Simulation summary

LaSb [P4/mmm, #123] | DFT (PBEsol) | volume: 29.7 Å³/atom; vs expt.: LaSb (Fm-3m): volume = 34.17 Å³/atom (diffraction)
Al₂C₂NbZr₃ [P3m1, #156], (0001) biaxial strain, ε = +2% | r2SCAN meta-GGA | volume: 17.0 Å³/atom
AsAuCa [P6̄m2, #187], -2.4% [11̄00] uniaxial strain | MACE-MPA-0 (machine-learned potential) | volume: 22.9 Å³/atom
HfTa₃ [Fm3̄m, #225] | r2SCAN meta-GGA | volume: 18.9 Å³/atom